Calculated properties

Task: estimate the PET-OMAD-S (machine-learned potential) result for In4GaAs4Bi (space group R3m).
Answer: shear modulus (Hill average) 23.54 GPa, Young's modulus (Hill average) 61.01 GPa, elastic constant C11 86.60 GPa, elastic constant C12 34.38 GPa, elastic constant C13 28.42 GPa and elastic constant C33 93.48 GPa

Q: What does DFT (r2SCAN) give for melilite-type Sr2MnGe2OS6 (ferromagnetic)?
A: The formation energy is -1.49 eV per atom.

Q: What does PBEsol+U give for chromium hafnium fluoride (CrHfF6) (space group I4/mmm) (ferromagnetic (101) sheets with alternating magnetization)?
A: The largest spin moment on one atom is 3.727 μB.

Q: What does rVV10 give for Ge1 O4 Sn2 Zn1 (space group Pm)?
A: The formation energy is -1.31 eV per atom.

Q: What does HSE12 give for MgNb2O6 (space group P-31m)?
A: The calculated band gap is 5.22 eV.
Experimentally, MgNb2O6 (Pbcn) has an optical gap of 4.2 eV (single crystal, 15 K, optical absorption edge).

Task: estimate the PET-OMat-S (machine-learned potential) result for Ag2CdGeTe3S (space group Cm) (Cm order with 50% unlike pairs).
Answer: transverse speed of sound in a polycrystal 1.540 km/s and elastic Debye temperature 164.8 K

Task: estimate the DFT (LDA) result for a sheet of In3GaTe4 (+1.5% uniaxial strain along a shortest lattice vector, other dimensions held).
Answer: calculated smallest direct gap 1.137 eV

Q: What does PET-OMat-S (machine-learned potential) give for rubidium potassium silver antimonide (Rb2KAg3Sb2) (space group R-3m) ((10-10) biaxial strain, ε = -2%)?
A: The energy relative to the unstrained cell is 1.836 meV/atom and the mean in-plane stress, positive in tension is -0.419 GPa.

Task: estimate the hybrid DFT (HSE06) result for TiAg5 intermetallic (space group Cmmm).
Answer: magnetic moment 0.30 μB per atom

Task: estimate the N12-SX result for C10H8Br2Cl2N2Pt (space group P-1).
Answer: calculated band gap 3.06 eV

Task: estimate the MACE-MPA-0 (machine-learned potential) result for CoPtPd2Si4 (space group Pm).
Answer: shear modulus (Hill average) 68.40 GPa, Young's modulus (Hill average) 180.5 GPa, Poisson's ratio (Hill average) 0.319, longitudinal speed of sound in a polycrystal 5.504 km/s, transverse speed of sound in a polycrystal 2.836 km/s and elastic Debye temperature 391.0 K

Q: What does DFT (PBEsol) give for barium iron tin oxide (Ba3FeSn2O9) (space group P-3m1) (-0.8% strain applied along the [11-20] axis)?
A: The magnetic moment is 0.27 μB per atom.

Q: What does hybrid DFT (HSE06) give for tin vanadium platinum selenide (SnVPt2Se8) (space group P2/m) (remark: doubtful: it includes the strain energy of another functional's geometry)?
A: The formation energy is -0.53 eV per atom.

Task: estimate the AM05 result for RuPtCuAl intermetallic (space group F-43m) (remark: doubtful).
Answer: magnetic moment 0.07 μB per atom

Q: What does BLYP give for ruthenium iron zinc carbide (RuFe2ZnC) (space group P4/mmm)?
A: The calculated band gap is 0.00 eV.

Task: estimate the DFT (r2SCAN) result for Nb4W5 intermetallic (space group P-3m1).
Answer: volume 16.7 Å³ per atom

Task: estimate the PBEsol0 result for La2 Mg1 O6 Si1 (space group R-3) ((0001) biaxial strain, ε = -2.4%).
Answer: calculated smallest direct gap 6.090 eV

Task: estimate the hybrid DFT (HSE06) result for Ba1 P10 Si7 (space group P1) ((001) biaxial strain, ε = -1.6%).
Answer: volume 20.0 Å³ per atom

Task: estimate the DFT (LDA) result for Pd2PtGa2 (space group C2) (remark: doubtful: it includes the strain energy of another functional's geometry).
Answer: formation energy -0.50 eV per atom

Task: estimate the PBEsol+SOC result for AuCu3-type TmIn3.
Answer: magnetic moment 0.26 μB per atom

Task: estimate the mBEEF result for Ta4Os intermetallic (space group I4/m).
Answer: volume 16.4 Å³ per atom

Q: What does DFT (r2SCAN) give for strontium arsenide (space group R-3c) (remark: doubtful)?
A: The hole mass (harmonic mean over directions) is 1.384 m_e.

Task: estimate the rVV10 result for C7H8Se (space group P21).
Answer: volume 10.5 Å³ per atom

Task: estimate the PET-MAD-S 1.6 (machine-learned potential) result for ordered Hf1.5Zr0.5C (space group R-3m).
Answer: formation energy -0.73 eV per atom

Q: What does WC give for Ni3Pd2CuSn2 intermetallic (space group Pm) (same cell size and shape as Ni3Au2CuSn2)?
A: The density of states within about 0.2 eV of the Fermi level is 0.625 states/eV per atom.

Q: What does HSE06+D3 give for C2H4O2SSe (space group Pc) (uniaxially strained by -3% along [010], zero transverse strain)?
A: The calculated smallest direct gap is 4.646 eV.

Task: estimate the DFT (PBEsol) result for Zr2Ta3Cr intermetallic (space group R-3m) (-1.2% strain applied along the [1-100] axis).
Answer: volume 18.4 Å³ per atom

Task: estimate the evGW0@r²SCAN result for Ge3 Pb1 Te4 (space group Pm) (remark: doubtful: the cells may differ in a second way, such as a distortion that only some of them made, so their differences needn't come from the stated change).
Answer: calculated band gap 0.59 eV

Task: estimate the DFT (r2SCAN) result for thallium ytterbium bromide (TlYbBr3) (space group Pm-3m) (remark: doubtful: two programs disagree under PBEsol).
Answer: volume 34.6 Å³ per atom

Task: estimate the hybrid DFT (HSE06) result for Br1 F1 Rb1 (space group I4/mmm) (same cell size and shape as RbClF).
Answer: electron effective mass 1.09 electron masses

Task: estimate the DFT (PBEsol) result for Mg3HgSe4 (space group Pmm2).
Answer: lowest optical phonon at the zone centre (negative if imaginary) 29.19 cm⁻¹

Q: What does DFT (PBEsol) give for N2 O1 Zr2 (space group I4/mmm) (biaxially strained by +3% in the (100) plane, cell otherwise fixed) (remark: doubtful)?
A: The electron effective mass is 0.35 electron masses.